Simulation summary

crystal; space group; system; measured; method; remark; result
YScNb2O8; I-4, tetragonal; -; -; r²SCAN; -; CBM effective mass 3.37 m_0
Sn5Ge5Si2; P3m1; Al substituting for Ge (site 1 of 5), 1 in 15; -; HISS; -; calculated highest occupied to lowest unoccupied eigenvalue gap 0.000 eV
Ca2PdPtAu2Al4; Amm2, orthorhombic; -; -; PBEsol; -; "isotropic aggregate VP 4.021 km/s; transverse acoustic velocity vT in polycrystalline form 1.733 km/s; θD^el 217.4 K"
Ga3AlN2As2; Pm, monoclinic; neutral N vacancy (next to 2 Al and 2 Ga), cell size N_atoms = 32; -; PBEsol; -; density of states within about 0.4 eV of the Fermi energy 0.170 states/eV per atom
layered LiRhO2(11-20) slab; -; d_slab = 4.6 Å; -; HSE06; doubtful: the run may have ended in a false, metastable or unconverged electronic or spin state; calculated minimum direct energy gap 0.387 eV
Zr5Ru4Cu; P4/mmm; -; -; PBEsol; -; density of states within about 0.2 eV of the Fermi energy 0.483 states/eV per atom
TaRh4Al5(110) slab; P4/mmm, tetragonal; d_slab = 4.2 Å; -; r²SCAN; -; surface energy γ 2.08 J/m^2
BiInF6; R-3; -; -; PET-MAD-S 1.6 (machine-learned potential); doubtful: it relaxed to a cell whose proportions differ from the given one's by over 8%; formation enthalpy -2.67 eV atom⁻¹
Sn4BiTe5; I4/m, tetragonal; I-on-Te substitution (next to 1 Bi and 5 Sn), 1 in every 15 substituted; -; r²SCAN; -; "cell parameter along the c axis 6.414 angstrom; ⟨dNN⟩ (dopant site, 6-fold coordination) 3.385 angstrom; relative change in volume per atom 1.049 %"
TaNb2MoSe8; Pmm2, orthorhombic; neutral Mo on the Se site (site 4 of 4), 24-atom supercell, referenced to the pure elements; -; vdW-DF2; doubtful: it includes the strain energy of another functional's geometry; energy of formation 2.89 eV
ScOsGe; P-62m, hexagonal; Si-on-Ge substitution (next to 6 Os and 3 Sc), 1 in every 9 substituted; -; AM05; doubtful: it includes the strain energy of another functional's geometry; ΔE_sub -1.51 eV
KB2TaO6; Pmn21, orthorhombic; neutral K vacancy, 40-atom supercell, referenced to the pure elements; -; MACE-MPA-0 (machine-learned potential); -; energy of formation 3.28 eV
Y5Sb3; P63/mcm, hexagonal; As-on-Sb substitution, 1 in every 12 substituted; -; PBEsol; -; density of states within about 0.4 eV of the Fermi energy 0.771 states/eV per atom
CaSn3Se4; Pm-3m, cubic; -; -; PET-MAD-S 1.6 (machine-learned potential); -; formation enthalpy -0.88 eV atom⁻¹
Zr2NiZn3(10-10) slab; P63/mmc, hexagonal; d_slab = 13.2 Å; -; AM05; -; workfunction 2.98 eV
SrBi2TiO6; R3, rhombohedral; -; -; SevenNet-l3i5 (machine-learned potential); -; formation enthalpy -2.09 eV atom⁻¹
Sb3As5Se12; Pm; -; -; r2SCAN+rVV10; doubtful: it includes the strain energy of another functional's geometry; ΔE_mix vs. Pnma Sb2Se3 and Pnma As2Se3 13.30 meV per atom
AgAlO2; Pna21; Fe substituting for Al, 1 in 8; -; WC; -; "net spin magnetic moment per cell 5 Bohr magnetons; largest atomic spin magnetic moment 3.870 Bohr magnetons"
YAu2Al4Si; P4/nmm, tetragonal; Cu-on-Au substitution (5-fold site), 1 in every 8 substituted; -; vdW-DF-cx; doubtful: it includes the strain energy of another functional's geometry; ΔE_sub 0.72 eV
BaMgAu2Cd; C2, monoclinic; -; -; PBEsol; -; volume per atom 24.7 Å³ per atom
Hf2S3; -; (010)-oriented film, roughly 11 Å in thickness, outermost S sites occupied by O; -; PBEsol; -; workfunction 3.10 eV
B-Ta2O5; C2/c, monoclinic; -; Ta2O5 (Pmmm): volume = 12.73 Å³/atom (diffraction); SevenNet-l3i5+D3(BJ) (machine-learned potential); -; volume per atom 12.1 Å³ per atom
Sr2CaPbSe4; P2/m, monoclinic; Bi-on-Pb substitution, 1 in every 4 substituted; -; TM; doubtful: it includes the strain energy of another functional's geometry; ΔE_sub 1.75 eV
Sc5SiTe5; P-1, triclinic; neutral Sc on the Te site (site 1 of 3), 33-atom supercell, referenced to the pure elements; -; PBEsol; -; energy of formation 2.09 eV
Co5Ni2; C2/m; (001) surface, 5.4 Å film; -; r²SCAN; -; "average nearest-neighbor distance ⟨dNN⟩ 2.350 angstrom; film thickness (nucleus to nucleus) 4.351 angstrom; shortest interatomic distance 2.304 angstrom"
Mo5B2P; I4/mcm, tetragonal; -; -; SOGGA; -; density of states within about 0.4 eV of the Fermi energy 0.654 states/eV per atom
Rh4CuAl5(101) slab; P4/mmm, tetragonal; d_slab = 11.6 Å; -; r2SCAN+SOC; -; density of states within about 0.2 eV of the Fermi energy 0.384 states/eV per atom
K2Mo3As3; P-6m2; neutral H interstitial, 32-atom cell; -; LDA; -; density of states within about 0.4 eV of the Fermi energy 0.459 states/eV per atom
V2Fe3Si; P63/mmc, hexagonal; Ti-on-vanadium substitution, 1 in every 12 substituted; -; PBEsol; -; "unit-cell parameter a 4.637 angstrom; cell parameter along the c axis 7.448 angstrom; ⟨dNN⟩ (dopant site, 16-fold coordination) 2.749 angstrom; relative change in volume per atom 0.568 %"
Al3BN2P2(11-20) slab; P3m1, trigonal; d_slab = 8.2 Å; -; rev-vdW-DF2; doubtful: it includes the strain energy of another functional's geometry; surface energy γ 0.74 J/m^2
MgZrRh(001) slab; Pnma, orthorhombic; d_slab = 12.2 Å; -; LDA; doubtful: it includes the strain energy of another functional's geometry; surface energy γ 2.05 J/m^2
CdSnAsSb(010) slab; Cc, monoclinic; d_slab = 4.5 Å; -; r2SCAN+D3(BJ)-ATM; -; surface energy γ 0.51 J/m^2